Formula & Symmetry & Case & experiment & Theory & Remark & Result \\
\hline
InVSe2 & P-6m2 & +0.75% shear strain between [0001] and [1-100] & - & PBEsol & - & density of states N(E) averaged over approximately E_F ± 0.2 eV 0.509 states/eV per atom; mean Fermi velocity ⟨v_F⟩ 3.580 10⁵ m/s; E(ε) − E(0) 0.045 meV per atom; shearing stress 0.089 GPa \\
ordered Si0.5Sn0.5 & P-6m2, #187 & - & - & PBEsol & doubtful: the gap is so narrow that the bands may be crossed or inverted & calculated minimum vertical band gap 0.103 eV \\
Sr3SSe2 & P-3m1, #164 & - & - & BEEF-vdW & - & calculated minimum vertical band gap 2.973 eV \\
ordered Na0.5K1.5S & P-4m2, #115 & - & - & PBEsol & without LO-TO splitting & highest phonon wavenumber at q = 0 (without LO–TO splitting) 205 1/cm \\
Ca4MgTe5 & Immm & - & - & HISS & - & calculated minimum vertical band gap 3.035 eV \\
ordered LaAs0.75Sb0.25 & Cmmm, #65 & - & - & PBEsol & - & mean atomic volume 29.7 Å3/atom \\
RbCuO (rubidium copper oxide) & I4/mmm, #139 & - & volume 22.04 Å³/atom (diffraction) & PET-OMAD-S (machine-learned potential) & - & mean atomic volume 21.4 Å3/atom \\
V-Fe compound VFe3 & Pm-3m, #221 & - & - & RPA@PBEsol & doubtful: it includes the strain energy of another functional's geometry & formation enthalpy -0.01 eV atom⁻¹ \\